DFT results

## double perovskite MoCrSr2O6 in Fm-3m, #225
DFT (PBEsol) results
remark: doubtful: differences from other cells or methods may come from unequal k-meshes, smearings or other settings
largest spin moment on one atom: 1.875 μB

## cubic trilithium bismuthide, ε_[111] = -0.75%, uniaxial
DFT (PBEsol) results
mean electron mass: 0.35 m_e

## Sn2NbS6 in P-3m1, #164
PBE+D3(BJ) results
density of states within about 0.2 eV of the Fermi level: 0.267 states/eV per atom

## LaYGa2O6 in I-42m
r2SCAN meta-GGA results
calculated band gap: 4.18 eV

## ordered Si0.5Ge0.25Sn0.25 in P3m1, #156, ε_[0001] = +1.5%, uniaxial
DFT-LDA results
volume: 23.7 Å³/atom

## InGa3N4 in Pm-3m
DFT (PBE) results
density: 7.340 g/cm³
mean distance to the nearest neighbour: 2.207 Å
lattice constant a: 4.414 Å
mean distance from the In site to its 6 nearest neighbours: 2.207 Å

## cubic perovskite KNiF3 in Pm-3m
DFT (PBE) results
calculated band gap: 1.52 eV
experimental value: band gap = 6.2 eV (cubic perovskite, approximate value)

## OsLiGe2O6 in Fm-3m, #225
DFT (PBE) results
remark: without LO-TO splitting
top optical phonon: 808 cm-1

## La3ReO8 in Cmcm, +1% uniaxial strain along [100]
DFT (PBEsol) results
volume: 13.8 Å³/atom
experimental value: unstrained La3ReO8 (P21/m): volume = 13.90 Å³/atom (diffraction)

## hexagonal diplatinum silicide, (0001) plane strained biaxially by -1.2%
DFT (PBEsol) results
density of states within about 0.2 eV of the Fermi level: 0.204 states/eV per atom
energy relative to the unstrained cell: 2.316 meV/atom
mean in-plane stress, positive in tension: -2.289 GPa

## SrGeCO in P3m1
SCAN results
mean electron mass: 0.15 m_e

## Heusler MnCo2Sb
DFT-LDA results
volume: 12.5 Å³/atom

## ZnSnO3 (zinc tin trioxide) in R3c, #161
HSE06 hybrid DFT results
calculated smallest direct gap: 2.682 eV
experimental value: band gap = 3.4 eV

## AlWZr2N4 in Cm, #8
DFT (PBEsol) results
energy of formation: -1.12 eV/atom

## orthorhombic-I hafnium dioxide
HSE06@PBE results
calculated smallest direct gap: 5.858 eV
experimental value: HfO2 (phase not stated): smallest direct gap = 5.9 eV

## ordered RuGe0.5Si0.5 in P21, #4, ε_[100] = +4.5%, uniaxial
DFT (PBEsol) results
longest distance from Ge to its first shell of neighbours: 3.030 Å
mean transverse strain: -1.513 %

## V5B2Si in I4/mcm, +2% uniaxial strain along [001]
r2SCAN meta-GGA results
density of states within about 0.4 eV of the Fermi level: 0.432 states/eV per atom
energy relative to the unstrained cell: 5.128 meV/atom
uniaxial stress, positive in tension: 7.390 GPa

## ordered In0.5Al0.5Sb in P-4m2, #115, ε_[100] = +0.5%, uniaxial
DFT (PBEsol) results
hole mass (harmonic mean over directions): 0.078 m_e
energy relative to the unstrained cell: 0.160 meV/atom
uniaxial stress, positive in tension: 0.328 GPa

## ordered Cd0.5Zn0.5SnO3 in R3, #146
DFT (PBEsol) results
calculated band gap: 1.02 eV

## ordered GeTe0.5Se0.5, 2D sheet, uniaxially strained by -1% along a shortest lattice vector
DFT-LDA results
mean electron mass: 0.17 m_e

## Bi2SnTe4 in I-4m2, #119, under 4 GPa
DFT-LDA results
volume: 31.2 Å³/atom

## Mn2PI in P-6m2
vdW-DF-cx results
remark: not the ground state
density of states within about 0.2 eV of the Fermi level: 0.912 states/eV per atom
mean Fermi velocity: 2.889 10⁵ m/s
spin polarisation near the Fermi level: -32.23 %
largest spin moment on one atom: 2.954 μB

## CaFeOS in Cmc21
MACE-MPA-0 (machine-learned potential) results
remark: doubtful: it relaxed to a cell whose proportions differ from the given one's by over 8%
volume: 18.2 Å³/atom
experimental value: CaFeOS (P63mc): volume = 17.29 Å³/atom (293 K, diffraction)

## PdAg5Sn2 in Pmm2, +3% biaxial strain in the (100) plane, other dimensions held
DFT (PBE) results
mean distance to the nearest neighbour: 2.929 Å
shortest distance from Pd to its first shell of neighbours: 2.852 Å
longest distance from Pd to its first shell of neighbours: 3.125 Å